Computed values

Ta3CN2 (space group C2/m), +0.5% strain applied along the [100] axis; r²SCAN; distance from tantalum to the furthest atom in its first coordination sphere: 2.385 Å; avg. transverse strain εT: -0.140 %
tin tungsten sulfide (SnWS5) (space group C2); WC (remark: doubtful: the gap is so narrow that the bands may be inverted); directional harmonic mean hole mass ⟨1/mh*⟩⁻¹: 0.224 m_e
trigonal Te (space group P3121), +2% biaxial strain in the (0001) plane; r2SCAN+D3(BJ); lowest optical phonon frequency at Γ (imaginary shown as negative): 86.31 cm^-1
δ2-molybdenum mononitride, uniaxial strain ∥ [0001]: +2.4%, transverse dimensions constant; r²SCAN; density of states N(E) averaged over approximately EF ± 0.2 eV: 0.486 states/eV per atom; Fermi-surface average of vF: 6.855 10⁵ m/s
Ni-Zn-Sn compound NiZnSn2 (space group P-3m1), -0.5% biaxial strain parallel to (11-20); PBEsol; mean atomic volume: 18.6 Å^3/atom
cadmium zinc sulfide (CdZnS2) (space group P3m1), under biaxial strain of +1% in the (0001) plane, other dimensions fixed; PBEsol (remark: doubtful); ε(0): 9.8
Al7PAs6 (space group R3); r2SCAN+D3(BJ); enthalpy of formation: -0.62 eV per atom
Nb4S3Se5 (space group P3m1), -1.5% biaxial strain in the (0001) plane; GFN1-xTB (tight binding); mean atomic volume: 16.3 Å^3/atom
BaMo6S8 (space group R-3), -0.5% biaxial strain in the (0001) plane; PBEsol; mean atomic volume: 18.7 Å^3/atom [experiment: unstrained BaMo6S8 (R-3): volume 19.54 Å³/atom (177 K, diffraction)]
Cu3Au-type Pt3In; r²SCAN; mean atomic volume: 16.2 Å^3/atom [experiment: volume 15.86 Å³/atom (diffraction)]
Fe-Co-Ni compound Fe3Co2Ni (space group Cmmm); r²SCAN (remark: doubtful: it includes the strain energy of another functional's geometry); enthalpy of formation: -0.13 eV per atom
In2NAs (space group P3m1); PBEsol; mean atomic volume: 21.3 Å^3/atom
Pd6SiGe2 (space group P-6); PBEsol; unit cell dimension a: 6.606 Å; length of lattice vector c: 3.453 Å; ρ: 10.33 g/cc; ⟨dNN⟩: 2.479 Å
barium tungsten sulfide (Ba3WS6) (space group Fm-3m); r²SCAN; enthalpy of formation: -1.48 eV per atom
zirconium nitride (Zr2N) (space group P4_2/mnm), under biaxial strain of -4.5% in the (001) plane, other dimensions fixed; PW91; density of states N(E) averaged over approximately EF ± 0.2 eV: 0.545 states/eV per atom
CuInAsCl (space group I212121), -1% biaxial strain in the (100) plane; LDA; mean atomic volume: 23.3 Å^3/atom
alpha-molybdenum diboride (space group P6/mmm); BLYP; enthalpy of formation: -0.16 eV per atom [experiment: formation enthalpy -96.2 kJ/mol, or -0.332 eV/atom (hexagonal, 298 K)]
magnesium lanthanum sulfide (MgLa2S4) (space group Fd-3m), P = 4.5 GPa; PBEsol; ε(0): 14.5
rubidium lithium tantalum oxide (RbLiTa2O6) (space group Amm2); revPBE; directional harmonic mean hole mass ⟨1/mh*⟩⁻¹: 1.614 m_e
Ti-Mo compound TiMo (space group Pm-3m); PBEsol; enthalpy of formation: -0.05 eV per atom
rhombohedral ScCuO2, +1.5% [11-20]/[1-100] shear strain; rigid-ion Morse (force field); strain energy: 0.702 meV per atom; shear stress: 1.179 GPa
In3P2As (space group Pmm2); r²SCAN; distance from arsenic to the furthest atom in its first coordination sphere: 2.632 Å
W2MoS6 (space group P3m1); GFN1-xTB (tight binding) (remark: doubtful: it relaxed to a cell whose proportions differ from the given one's by over 8%; without LO-TO splitting); top zone-centre optical mode: 447 cm^-1
V-Co-Al compound VCo2Al (space group Fm-3m); PBEsol; magnetic moment: 0.50 μB per atom [experiment: net moment 0.487 μB/atom]